Crystal & Space group & Case & Theory & V/N [Å³ per atom] & expt. \\
\hline
tetragonal KSnClI$_2$ & No. 123 & under 4 GPa & PBE+D3(BJ) & 36 & - \\
θ-CuGa2 & P4/mmm & +3% biaxial strain in the (001) plane & r2SCAN & 16 & unstrained CuGa2 (P4/mmm): volume 15.59 Å³/atom (diffraction) \\
monoclinic NbW$_3$S$_4$Se$_4$ & No. 6 & ε_[010] = -1.5%, uniaxial & r2SCAN+D3(BJ) & 19 & - \\
tetragonal ordered W$_{0.875}$Mo$_{0.125}$ & No. 115 & - & PBE & 16 & - \\
monoclinic SbFeO$_2$F$_2$ & No. 15 & under 8 GPa & r2SCAN & 12 & SbFeO2F2 (C2/c) at ambient pressure: volume 13.15 Å³/atom (293 K, diffraction) \\
cubic TaAg$_3$ intermetallic & No. 221 & - & PW91 & 18 & - \\
HgZn4Se4Te & Imm2 & +1.2% biaxial strain in the (001) plane & PBE & 26 & - \\
tetragonal Sr$_2$HfTiO$_6$ (strontium hafnium titanium oxide) & No. 123 & under 9 GPa & revPBE & 13 & - \\
monoclinic Ga$_4$TeSe$_2$S & No. 8 & +2.4% isotropic strain within the (001) plane & LDA & 23 & - \\
orthorhombic Sr$_2$SbNbO$_6$ & No. 25 & - & r2SCAN & 17 & - \\
rhombohedral TaW$_2$N$_3$ (tantalum tungsten nitride) & No. 155 & - & PBEsol & 10 & - \\
tetragonal TiVO$_4$ (titanium vanadium oxide) & No. 113 & +0.5% isotropic strain within the (001) plane & PBEsol & 10 & - \\
antiperovskite Sr$_3$PbO & No. 221 & - & WC & 27 & volume 27.32 Å³/atom (diffraction) \\
tetragonal Sr$_2$PbTiO$_6$ (strontium lead titanium oxide) & No. 99 & - & PBE+rVV10L & 15 & - \\
hexagonal Cd$_2$BiBr (cadmium bismuth bromide) & No. 187 & - & PET-OMat-S (machine-learned potential) & 31 & - \\
orthorhombic CuGaCl$_4$ (copper gallium chloride) & No. 65 & under 6 GPa & LDA+U & 18 & CuGaCl4 (P-42c) at ambient pressure: volume 24.90 Å³/atom (288 K, diffraction) \\
TaNbN2 & Pm & +1% uniaxial strain along [100] & r2SCAN & 12 & - \\
orthorhombic Se & No. 51 & -0.75% isotropic strain within the (010) plane & PBEsol & 22 & unstrained Se (P21/c): volume 29.25 Å³/atom (150 K, diffraction) \\
rhombohedral Zn$_3$InAlO$_6$ (zinc indium aluminum oxide) & No. 160 & - & MACE-MPA-0 (machine-learned potential) & 12 & - \\
rhombohedral PbSnO$_2$ (lead tin oxide) & No. 160 & +3% isotropic strain within the (0001) plane & PBE & 19 & - \\
hexagonal Si$_3$As$_4$ & No. 176 & - & PET-OMat-S (machine-learned potential) & 26 & - \\
rhombohedral ScAl$_3$O$_6$ (scandium aluminum oxide) & No. 146 & - & MACE-MPA-0 (machine-learned potential) & 9 & - \\
trigonal MgCdZn$_2$O$_4$ (magnesium cadmium zinc oxide) & No. 156 & under 4 GPa & MACE-MPA-0+D3(BJ) (machine-learned potential) & 13 & - \\
trigonal NbMo$_2$ intermetallic & No. 164 & +2.4% isotropic strain within the (0001) plane & PET-OMAD-S (machine-learned potential) & 16 & - \\
tetragonal Cs$_2$AgGaCl$_6$ (cesium silver gallium chloride) & No. 123 & - & SevenNet-0 (machine-learned potential) & 30 & - \\
cubic LaAlO3 & Pm-3m & +0.5% biaxial strain in the (001) plane & PBEsol & 11 & unstrained LaAlO3 (Pm-3m): volume 11.11 Å³/atom (diffraction) \\
fluorite-type PtSn$_2$ & - & - & optB86b-vdW & 23 & volume 22.25 Å³/atom (diffraction) \\
rhombohedral Zr$_4$WC$_5$ (zirconium tungsten carbide) & No. 166 & +2% isotropic strain within the (0001) plane & r2SCAN & 13 & - \\
cubic Cs$_2$NaAlF$_6$ (cesium sodium aluminum fluoride) & No. 225 & - & r2SCAN & 16 & Cs2NaAlF6 (R-3m): volume 16.42 Å³/atom (diffraction) \\
tetragonal ordered Hf$_{0.75}$Zr$_{0.25}$O$_2$ & No. 115 & ε_[100] = +1.5%, uniaxial & PET-OMat-S+D3(BJ) (machine-learned potential) & 11 & - \\
wurtzite GaN & No. 186 & +0.75% isotropic strain within the (0001) plane & GFN1-xTB (tight binding) & 13 & unstrained GaN (P63mc): volume 11.52 Å³/atom (diffraction) \\
orthorhombic CoPbH$_3$ (cobalt lead hydride) & No. 63 & under 3 GPa & rVV10 & 11 & - \\